HgTe in F-43m, #216 by MS2 => atomic volume 34.3 Å3/atom [lab value: volume 34.01 Å³/atom (diffraction)]
WZ InP by CHGNet 0.3.0 (machine-learned potential) => atomic volume 26.4 Å3/atom [lab value: InP (F-43m): volume 25.41 Å³/atom (diffraction)]